Computed values

Within revTPSS, MoPt (Pmma) is found to have a formation enthalpy of -0.34 eV per atom.
NaSmP2S6 (P21/c) was studied in DFT (PBEsol), where its formation enthalpy equals -0.96 eV per atom.
zincblende boron monophosphide (F-43m) was studied in PET-OMat (a learned potential that was trained on PBE), at its own relaxed structure and not DFT's, where its formation enthalpy equals -0.42 eV per atom. As measured, it has a formation enthalpy of -27.6 kcal/mol (cubic, 298 K).
TiAl3-type TaPd$_3$ was studied in MS2, where its formation enthalpy equals -0.50 eV per atom. In experiments on it, the formation enthalpy is -144.4 kJ/mol, or -0.3742 eV/atom (direct synthesis calorimetry at 1473 K).
Within DFT-LDA, kagome Fe$_3$Sn$_2$ is found to have a formation enthalpy of 0.06 eV per atom.
ZrPd (Cmcm) was studied in MS2, where its formation enthalpy equals -0.67 eV per atom. Experiment gives ZrPd (Cm) a formation enthalpy of -122.6 kJ/mol, or -0.6353 eV/atom (high-temperature mixing calorimetry at 1400 K).
Within PBE+D3, orthorhombic silicon(IV) sulfide is found to have a formation enthalpy of -0.66 eV per atom. In experiments on it, the formation enthalpy is -250.6 kJ/mol (298 K).
orthorhombic ZnSiN2 (Pna21) was studied in OFR2, where its formation enthalpy equals -0.88 eV per atom.
Within rev-vdW-DF2, indium monoantimonide is found to have a formation enthalpy of -0.08 eV per atom. Experimentally, it has a formation enthalpy of -31 kJ/mol (298 K, thermochemical tables).
cubic dithallium dicadmium sulfate was studied in PBE+D3 (remark: D3 may have made this false), where its formation enthalpy equals -1.39 eV per atom.
Within vdW-DF-cx, ilmenite NaBiO3 (R-3) is found to have a formation enthalpy of -1.23 eV per atom.
Within r2SCAN meta-GGA, sulvanite Cu3VS4 (P-43m) is found to have a formation enthalpy of -0.72 eV per atom.
Bi$_4$O$_3$(BO$_3$)$_2$ (P2$_1$/c) was studied in DFT (PBE), where its formation enthalpy equals -1.64 eV per atom.
lacunar spinel GaV$_4$Se$_8$ (F-43m) was studied in AM05, where its formation enthalpy equals -0.73 eV per atom.
Within BEEF-vdW, gamma-indium(II) selenide is found to have a formation enthalpy of -0.52 eV per atom. In experiments on it, the formation enthalpy is -118 kJ/mol (rhombohedral, 298 K).
Within RPBE, BaCoF$_4$ (Cmc2$_1$) is found to have a formation enthalpy of -2.74 eV per atom.
Within r2SCAN meta-GGA, LaV$_2$Al$_{20}$ (Fd-3m) is found to have a formation enthalpy of -0.22 eV per atom.
Within PBE+D3, vulcanite CuTe (Pmmn) is found to have a formation enthalpy of -0.01 eV per atom. Experimentally, it has a formation enthalpy of -23.19 kJ/mol (powder, 298 K, high-speed emf).
skutterudite CeRu₄Sb₁₂ was studied in r²SCAN0, where its formation enthalpy equals -0.57 eV per atom.
1T-stannic sulfide was studied in DFT (PBEsol), where its formation enthalpy equals -0.42 eV per atom. Experiment gives it a formation enthalpy of -148 kJ/mol (CdI2 type).
barium manganese arsenide (I4/mmm) was studied in revPBE, where its formation enthalpy equals -0.68 eV per atom.
Within optB88-vdW, tolbachite (copper dichloride) (C2/m) is found to have a formation enthalpy of -0.72 eV per atom. Experiment gives it a formation enthalpy of -220.1 kJ/mol, or -0.7604 eV/atom (298 K).
Within r2SCAN meta-GGA, 1T-palladium ditelluride is found to have a formation enthalpy of -0.33 eV per atom. As measured, it has a formation enthalpy of -75.75 kJ/mol (298.15 K, solution calorimetry).
gallium(III) antimonide was studied in PBE0, where its formation enthalpy equals -0.27 eV per atom. As measured, it has a formation enthalpy of -41.8 kJ/mol (298 K).